compound; space group; system; method; remark; volume [Å³ per atom]; experiment
ZrHf3C4; Pmmm; -; PET-OMat-S (machine-learned potential); -; 12.7; -
AlGa3NSbAs2; Pm; -; GGA-PBEsol; -; 20.4; -
Ta2Ni; P4/nmm; -; r²SCAN; -; 15.5; Ta2Ni (I4/mcm): volume = 15.69 Å³/atom (diffraction)
Al4SrBaS4Se4; C222; at p = 4 GPa; r²SCAN; -; 24.2; -
Sc2AsTe; R-3m; -; r²SCAN; -; 22.9; -
Ag3CuTi2; P-6m2; -; vdW-DF-cx; -; 15.7; -
RhNiMo2; Cmmm; -; HSE; -; 13.6; -
Mg4SnSe2Te3; R3m; +1% biaxial strain in the (0001) plane; PET-OMat-S (machine-learned potential); -; 25.8; -
ordered In0.75Ga0.25P; P-43m; -; r²SCAN; -; 24.3; -
TiTaGaC; P-3m1; -3% biaxial strain in the (0001) plane; r²SCAN; -; 13.3; -
TiNi; P21/m; -; MEAM (force field); doubtful: it relaxed to a cell whose proportions differ from the given one's by over 8%; 14.0; volume = 13.68 Å³/atom (diffraction)
Ga2AgRh3; P2/m; -; SevenNet-l3i5 (machine-learned potential); -; 14.8; -
In2BNP2; Cm; -; r²SCAN; -; 17.1; -
BiLi4K2As; Pmm2; -; PET-OMat-S (machine-learned potential); -; 26.7; -
Cd2La; P6/mmm; -; r²SCAN; -; 26.7; -
CrTi4; I4/m; -; SevenNet-l3i5 (machine-learned potential); -; 15.9; -
PbCa3F8; Pm-3m; (001) in-plane biaxial strain of -0.8%; GGA-PBEsol; -; 14.1; -
MgAl2SnAs4; I-42m; -; r2SCAN+D3(BJ); -; 24.7; -
Ga4N2AsSb; Pmm2; -; PET-OMAD-S (machine-learned potential); -; 17.7; -
HfVCN; I-4m2; -; MACE-MPA-0 (machine-learned potential); -; 10.7; -
Mo3NbTi4N4; I4mm; -; HSEsol; -; 11.7; -
TiVSi; P4/nmm; -; PET-OMat-S (machine-learned potential); -; 14.6; -
AuRbF6; R-3; -; vdW-DF-C09; -; 15.2; -
CrNb6; C2/m; +1% [100] uniaxial strain; r2SCAN+rVV10; -; 17.0; -